Ni7 Si1 (Fm-3m), +1.2% uniaxial strain parallel to [111]
functional: SOGGA
computed band gap: 0.00 eV

Fe2 Ni1 Si1 (P4/mmm)
functional: r2SCAN+SOC
net magnetization: 1.29 μB/atom
measured: Fe2 Ni1 Si1 (inverse Heusler, Hg2CuTi type, F-43m): saturation moment per atom 1.025 μB (SQUID magnetometry)

Br1 C6 I2 N3 O6 (C2)
functional: rVV10
remark: doubtful
effective mass of electrons: 4.84 m_0

Au2 Mn1 Pt9 (P4/mmm)
functional: r2SCAN+SOC
net magnetization: 0.40 μB/atom

O1 Si1 Ti3 (Pm-3m)
functional: SevenNet-0 (machine-learned potential)
polycrystalline longitudinal sound velocity: 6.051 km/s
isotropic aggregate V_S: 3.292 km/s
Debye temperature derived from elastic moduli: 466.5 K

Ca4PS2Cl (I4/mmm)
functional: HSE06
computed band gap: 2.39 eV

Ce1 In1 Rh1 (P-62m), -0.75% isotropic strain within the (0001) plane
functional: PBEsol
average volume per atom: 21.0 A^3/atom

Cr1 Mo1 N4 V2 (P-6m2)
functional: PBEsol
c33: 844.3 GPa
c44: 254.9 GPa
isotropic Poisson ratio (VRH): 0.220
polycrystalline longitudinal sound velocity: 9.751 km/s
isotropic aggregate V_S: 5.845 km/s
Debye temperature derived from elastic moduli: 938.0 K

Cd6 S5 Te1 (R3)
functional: r2SCAN
computed minimum direct band gap: 1.371 eV

FeCo2Ni (I-4m2), +1.6% biaxial strain in the (001) plane, other dimensions held
functional: HSE06
computed band gap: 0.00 eV

Au3 In2 Ni4 (C2/m)
functional: r2SCAN
incompressibility: 159 GPa

Mg3Sn2ZnO6 (P4mm)
functional: MACE-MPA-0+D3(BJ) (machine-learned potential)
enthalpy of formation: -1.91 eV atom⁻¹